crystal, symmetry, system, method, remark, result, lab value
NiCoBr4, -, "isolated sheet, under an in-plane biaxial strain of +1.5%", WC, doubtful: the gap is so narrow that the bands may be crossed or inverted, calculated E_gap 0.06 eV, -
ordered AgAlSe0.5S1.5, No. 5, -1.5% (001) biaxial strain, DFT (PBEsol), -, average electron effective mass 0.19 mₑ, -
TiPbO2Se, No. 123, lattice fixed to that of PbTiO2S, LAK, doubtful: the gap is so narrow that the bands may be crossed or inverted, calculated minimum direct energy gap 0.082 eV, -
SnSi11, P-4m2, +3% biaxial strain in the (001) plane, r2SCAN meta-GGA, -, lowest optical phonon frequency at Γ (imaginary shown as negative) 74.45 cm^-1, -
ordered Cd0.75Zn0.25S, No. 8, "+2.4% [100] uniaxial strain, lateral dimensions fixed", r2SCAN meta-GGA, -, mean nearest-neighbour (NN) spacing 2.460 angstrom; shortest bond length from Cd to its first coordination sphere 2.523 angstrom; largest Cd–ligand distance in the first coordination shell 2.594 angstrom, -
La4As3, I-43d, on the lattice of La4Sb3, DFT (PBEsol), doubtful, electronic density of states near the Fermi level (within about 0.4 eV) 0.975 states/eV per atom, -
Hf5Sr, No. 10, [010] axis strained uniaxially by +1.5%, DFT-LDA, -, electronic density of states near the Fermi level (within about 0.2 eV) 1.261 states/eV per atom, -
2H-WSe2, No. 194, -, GW (G0W0 from PBE), doubtful, calculated E_gap 1.16 eV, band gap = 1.2 eV (2H)
GdAuSb2, P4/nmm, -, DFT (PBE), -, magnetization M 1.76 μB per atom, -
ordered Ga0.5Al0.5P, No. 115, [001] axis strained uniaxially by +1.5%, DFT (PBEsol), -, average volume per atom 20.4 Å^3/atom, -
Pd6MoZr, No. 25, -, WC, -, electronic density of states near the Fermi level (within about 0.2 eV) 0.696 states/eV per atom, -
Al8Cu2Ni5Ir, No. 65, -, DFT (PBE), -, electronic density of states near the Fermi level (within about 0.4 eV) 0.361 states/eV per atom, -